Calculated properties

## rhombohedral HfZr<sub>3</sub>S<sub>8</sub> (space group R-3m)
LDA results
mean atomic volume: 21.6 Å³ per atom

## tetragonal HfTiNbSn (space group P4mm)
PET-OMat-S (machine-learned potential) results
mean atomic volume: 19.7 Å³ per atom

## Ta3TiRh4Cu16 (space group P-43m)
PET-OMat-S (machine-learned potential) results
mean atomic volume: 12.9 Å³ per atom

## orthorhombic NbWCo<sub>6</sub> (space group Pmm2)
MACE-MPA-0 (machine-learned potential) results
mean atomic volume: 12.0 Å³ per atom

## orthorhombic FrNa<sub>2</sub>Bi (space group Pmmn)
PET-MAD-S 1.6 (machine-learned potential) results
mean atomic volume: 41.4 Å³ per atom

## PbBi2S4 (space group R-3m)
BEEF-vdW results
mean atomic volume: 28.4 Å³ per atom
experiment: PbBi2S4 (Pnma): volume 25.03 Å³/atom (diffraction)

## MgLaSi2 (space group I41/amd)
MACE-MPA-0 (machine-learned potential) results
mean atomic volume: 21.4 Å³ per atom

## rhombohedral Mn<sub>6</sub>Si<sub>3</sub>Ge (space group R3m)
r²SCAN results
mean atomic volume: 14.1 Å³ per atom

## orthorhombic TiWB<sub>2</sub> (space group Amm2)
PET-MAD-S 1.6 (machine-learned potential) results
mean atomic volume: 10.3 Å³ per atom

## tetragonal TaNi<sub>2</sub>AlGe<sub>2</sub> (space group I4mm)
HSE06 results
mean atomic volume: 13.5 Å³ per atom

## trigonal Ti<sub>2</sub>Ni<sub>3</sub>Cu (space group P-3m1)
PBEsol results
mean atomic volume: 12.2 Å³ per atom

## tetragonal WRhNi<sub>2</sub> (space group P4/mmm)
PBEsol results
mean atomic volume: 12.4 Å³ per atom